## rhombohedral PtAgCu₃ (R3m)
AM05 results
remark: doubtful: it includes the strain energy of another functional's geometry
heat of formation: 0.06 eV per atom

## monoclinic TaSn₂S₅Se (Cm)
r²SCAN+rVV10 results
heat of formation: -0.75 eV per atom

## orthorhombic W₃Ge₂Si₄ (Fmm2)
DFT (PBE) results
DOS within ~0.2 eV of EF: 0.139 states/eV per atom

## Ni (Fm-3m), Mn substituting for Ni, 1 in 27
DFT (PBEsol) results
lattice parameter a: 3.469 Å
mean dopant-site bond length (CN = 12): 2.454 Å
volume change per atom: 0.619 %

## cubic ZnCdIn₄O₈ (F-43m)
DFT (PBE) results
heat of formation: -1.46 eV per atom

## NbWO₄, thin (100)-oriented layer, ~10 Å thick ({110} of the parent tetragonal lattice)
r2SCAN meta-GGA results
DOS within ~0.2 eV of EF: 0.442 states/eV per atom

## monoclinic TaW₂Si₆ (C2/m), vanadium at the Ta position, 1 out of 5
r²SCAN+D3(BJ)-ATM results
energy of substitution: -0.01 eV

## trigonal SiAl₂ (P-3m1), (10-10)-oriented surface, 17.2 Å thick film
PBE+D3 results
workfunction: 4.35 eV

## trigonal MgZnO₂ (P3m1), (11-20)-oriented surface, 4.9 Å thick film
PBE0@PBE results
calculated bandgap: 4.64 eV
experiment: MgZnO2 (alloy, P63mc): band gap 4.5 eV (film)

## Si3As3N (P63/m), (0001) surface, 9.6 Å film
DFT (PBEsol) results
conduction band minimum below the vacuum level: 4.08 eV

## monoclinic NbWTe₄ (Cm), free-standing 2D crystal, 2L
r²SCAN+rVV10 results
DOS within ~0.2 eV of EF: 0.468 states/eV per atom

## 1T-platinum ditelluride
LAK results
remark: doubtful
DOS within ~0.4 eV of EF: 0.336 states/eV per atom

## tetragonal TaSiAs (P4/nmm), (100)-oriented surface, 5.2 Å thick film
DFT (PBEsol) results
workfunction: 4.75 eV

## NaAgP4Bi2Se12 (P1)
HSE06+D3(BJ) results
remark: doubtful: it includes the strain energy of another functional's geometry
energy of mixing ΔE_mix (reference states: NaP₂BiSe₆ and AgP₂BiSe₆, both in space group P21): 2.952 meV atom⁻¹

## BaSrHfZrO6 (P2/m)
r2SCAN meta-GGA results
remark: doubtful: the cell and its end members may not have kept one structure
energy of mixing ΔE_mix (reference states: BaSrZr₂O₆ and BaSrHf₂O₆, both in space group Cmmm): 0.309 meV atom⁻¹

## tetragonal Sr₂HfTiO₆ (I4/m), point defect Bi_Hf, 1 out of 4
DFT (PBE) results
remark: doubtful
net spin magnetization integrated over the cell: 0.111 μ_B
largest local magnetic moment (spin contribution): 0.039 μ_B